DFT results

| crystal | space group | case | expt. | method | remark | result |
|---|---|---|---|---|---|---|
| wurtzite GaN | P63mc, #186 | +0.5% biaxial strain in the (0001) plane | unstrained GaN (P63mc): highest zone-centre phonon 692 cm⁻¹ (300 K, inelastic x-ray scattering) | GGA-PBEsol | without LO-TO splitting | maximum zone-center phonon frequency (no LO-TO splitting) 673 cm⁻¹ |
| In2PAs | P-4m2 | - | - | GW (G0W0@PBE) | - | calculated Eg^dir 0.585 eV |
| CsLi3S2 | P-3m1, #164 | +2% biaxial strain in the (0001) plane | - | PW91 | - | hole effective mass mh* harmonically averaged over directions 2.938 m₀ |
| HfZr2TiO8 | C222 | +1.5% shear strain between [010] and [100] | - | GGA-PBEsol | - | elastic strain energy 0.229 meV/atom; tangential stress 0.384 GPa |